r2SCAN gives MgVBr6 (R-3) a calculated band gap of 0.00 eV.
r2SCAN predicts that orthorhombic palladium monosilicide (at 3 GPa) has a bulk modulus of 180 GPa.
GLLB-SC gives Mg₃Cd₂HgTe₆ (#8) a hole mass (harmonic mean over directions) of 0.381 m_e.
PBEsol predicts that Hf₂FeIn (#123) (remark: doubtful) has a mean Fermi velocity of 2.271 10⁵ m/s.
r2SCAN predicts that Cu₈Pb (#139) (on the lattice of Cu8Ge) has a mean distance to the nearest neighbour of 2.426 Å and a mean distance from the Pb site to its 12 nearest neighbours of 2.639 Å.
PBEsol predicts that Y3SnN (Pm-3m) (remark: doubtful) has a formation energy of -1.21 eV/atom.
PET-OMat-S (machine-learned potential) predicts that LiMgSc₈Ag₂Zn₄ (#10) has a volume of 19.9 Å³/atom.
PBEsol predicts that YLu2TaO7 (Cmcm) (on the lattice of LaLu2TaO7) has a hole mass (harmonic mean over directions) of 1.561 m_e.
PET-OMat-S+D3(BJ) (machine-learned potential) predicts that C₁₀H₁₀Cl₂CdN₆O₂ (#2) (at 2 GPa) (remark: without LO-TO splitting) has a highest zone-center phonon frequency of 3402 cm-1.
r2SCAN gives NaHoO2 (R-3m) a volume of 13.6 Å³/atom.
evGW0@r2SCAN gives CdAuF₅ (#2) (-2.25% biaxial strain in the (001) plane) a calculated band gap of 6.53 eV.
MACE-MPA-0 (machine-learned potential) gives TiSiO₄ (titanium orthosilicate) (#88) (+4.5% uniaxial strain along [110], other dimensions held) an energy relative to the unstrained cell of 20.77 meV/atom and a uniaxial stress, positive in tension of 15.27 GPa.
PBEsol+D3(BJ) gives U₂Cu₄As₅ (#139) a density of states within about 0.4 eV of the Fermi level of 1.020 states/eV per atom, a spin polarisation near the Fermi level of 59.11 % and a largest spin moment on one atom of 1.450 μB.
HSE06+D3 gives InSH (#6) (+2% uniaxial strain along [001], other dimensions held) a mean electron effective mass of 0.31 m_e.
PBEsol gives SnPb2TeO4Br2 (Amm2) a volume of 19.6 Å³/atom.
r2SCAN predicts that InB₃N₃P (#38) has a density of states within about 0.2 eV of the Fermi level of 0.320 states/eV per atom.
HISS predicts that C10H8As3O6V (C2) has a mean electron effective mass of 0.91 m_e.
r2SCAN+D3(BJ) gives CaAs (#194) (started as wurtzite) a density of states within about 0.2 eV of the Fermi level of 1.512 states/eV per atom and a mean Fermi velocity of 2.069 10⁵ m/s.
r2SCAN gives AgIrRh₄Ni₂Al₈ (#44) a density of states within about 0.4 eV of the Fermi level of 0.411 states/eV per atom.
Experimentally, unstrained BaTiO3 (P4mm) has a refractive index of 2.4 (average). PBEsol gives tetragonal perovskite barium titanium oxide (+1.8% shear strain between [100] and [001]) an onset of strong absorption (10 per μm) of 2.808 eV, a reflectance at 589 nm of 22.40 %, a refractive index at 589 nm of 2.797, an extinction coefficient at 589 nm of 0.001, a refractive index at 193 nm of 2.158 and an extinction coefficient at 193 nm of 0.731.
PBEsol gives Ti2VNi3 (R-3m) (-1% uniaxial strain along [1-100]) a density of states within about 0.2 eV of the Fermi level of 1.323 states/eV per atom, an energy relative to the unstrained cell of 0.946 meV/atom and a uniaxial stress, positive in tension of -2.545 GPa.
optB88-vdW gives MoSiO₂ (#156) (at 1 GPa) a density of states within about 0.2 eV of the Fermi level of 0.312 states/eV per atom and a mean Fermi velocity of 5.603 10⁵ m/s.
PBEsol predicts that Co₄AgSn₅ (#123) has a calculated band gap of 0.00 eV.
PBEsol gives IrCoGa₂ (#123) a net magnetic moment of 0.06 μB/atom.
r2SCAN predicts that Ni2Cu7Sn3 (Imm2) has a formation energy of 0.01 eV/atom.
mBEEF gives VCrC (P-31m) a density of states within about 0.4 eV of the Fermi level of 0.669 states/eV per atom.
LDA predicts that Ti2Ag (I4/mmm) (+1.5% uniaxial strain along [100]) has a density of states within about 0.2 eV of the Fermi level of 0.679 states/eV per atom and a mean Fermi velocity of 3.298 10⁵ m/s.
HISS gives MgCoC₄N₄Se₄ (#82) a net magnetic moment of 0.21 μB/atom.
r2SCAN gives ordered Zr₀.₅Ti₁.₅Pt₂InSb (#5) (on the lattice of ZrTi3Ni4In2Sb2) a hole mass (harmonic mean over directions) of 0.854 m_e.
As measured, RbInS2 (C2/c) has a volume of 29.33 Å³/atom (diffraction). r2SCAN predicts that RbInS₂ (#166) has a volume of 25.4 Å³/atom.
In experiments on CeCo3B2 (P6/mmm), the volume is 11.23 Å³/atom (diffraction). r2SCAN predicts that CeCo₃B₂ (#191) has a volume of 10.8 Å³/atom.
Experimentally, unstrained NbSe2 (P63/mmc) has a band gap of 0 eV (a metal, no gap). HISS predicts that 2H-NbSe2 (P63/mmc) (+1% uniaxial strain along [11-20]) has a calculated band gap of 0.00 eV.